Calculated properties

cubic AgCuPdSn (space group F-43m, No. 216), on the lattice of AgCuNiSn by DFT (PBEsol) → density of states within about 0.2 eV of the Fermi level 0.295 states/eV per atom, mean Fermi velocity 11.13 10⁵ m/s
tetragonal FePdCo2 (space group I4/mmm, No. 139), +1.2% biaxial strain in the (001) plane by DFT (r2SCAN) → density of states within about 0.2 eV of the Fermi level 0.718 states/eV per atom, mean Fermi velocity 4.004 10⁵ m/s, spin polarisation near the Fermi level -64.17 %, largest spin moment on one atom 3.044 μB, energy relative to the unstrained cell 2.009 meV/atom, mean in-plane stress, positive in tension 2.210 GPa
NbWTe4, freestanding sheet, +1.5% uniaxial strain in its plane, at right angles to a shortest lattice vector by DFT (PBE) → density of states within about 0.2 eV of the Fermi level 0.674 states/eV per atom, energy relative to the unstrained cell 2.164 meV/atom, uniaxial stress, positive in tension 1.103 N/m
θ-Ni2Si (space group P63/mmc) by DFT (r2SCAN) → density of states within about 0.2 eV of the Fermi level 0.534 states/eV per atom
MoTe2, sheet, +6% uniaxial strain along a shortest lattice vector by DFT (r2SCAN) (remark: doubtful) → density of states within about 0.2 eV of the Fermi level 0.113 states/eV per atom
rhombohedral Pt3RhAl4 (space group R3, No. 146) by DFT (PBEsol) → density of states within about 0.2 eV of the Fermi level 0.466 states/eV per atom
trigonal RuCoNiSi6 (space group P3m1, No. 156), +1.5% biaxial strain in the (10-10) plane by DFT (PBEsol) → density of states within about 0.2 eV of the Fermi level 0.377 states/eV per atom, energy relative to the unstrained cell 3.551 meV/atom, mean in-plane stress, positive in tension 2.944 GPa
TaNbAsP (space group Imm2), -3.6% biaxial strain in the (010) plane by optB86b-vdW → density of states within about 0.2 eV of the Fermi level 0.159 states/eV per atom, mean Fermi velocity 3.801 10⁵ m/s, energy relative to the unstrained cell 38.55 meV/atom, mean in-plane stress, positive in tension -10.52 GPa
Au2Cl3 (space group R-3c) by rSCAN → density of states within about 0.2 eV of the Fermi level 0.850 states/eV per atom
ThRu2 (space group Fd-3m), +2% biaxial strain in the (001) plane, other dimensions held by AM05 → density of states within about 0.2 eV of the Fermi level 1.269 states/eV per atom
hexagonal SnSiGe2 (space group P63mc, No. 186), +1.6% biaxial strain in the (0001) plane, other dimensions held by DFT-LDA → density of states within about 0.2 eV of the Fermi level 0.045 states/eV per atom
monoclinic Sn4SSe2Te (space group Pm, No. 6), on the lattice of Ge4SSe2Te by rev-vdW-DF2 (remark: doubtful) → density of states within about 0.2 eV of the Fermi level 0.067 states/eV per atom
rhombohedral Ta4WC5 (space group R-3m, No. 166) by r2SCAN+rVV10 → density of states within about 0.2 eV of the Fermi level 0.333 states/eV per atom
trigonal Pd2AgSn2 (space group P3m1, No. 156) by RPBE → density of states within about 0.2 eV of the Fermi level 0.349 states/eV per atom
body-centered cubic potassium by AM05 → density of states within about 0.2 eV of the Fermi level 0.656 states/eV per atom, mean Fermi velocity 9.000 10⁵ m/s, shear modulus (Hill average) 3.05 GPa, Young's modulus (Hill average) 8.02 GPa, elastic constant C11 9.86 GPa, elastic constant C12 5.81 GPa [measured: shear modulus = 0.9 GPa (Voigt-Reuss-Hill average of measured elastic constants), Young's modulus = 3.52 GPa, C11 = 3.71 GPa (bcc, single crystal, 295 K, adiabatic), C12 = 3.3 GPa (single crystal)]
tetragonal NiMgZn2 (space group P4/mmm, No. 123), on the lattice of NiHgZn2 by DFT (PBE) → density of states within about 0.2 eV of the Fermi level 0.471 states/eV per atom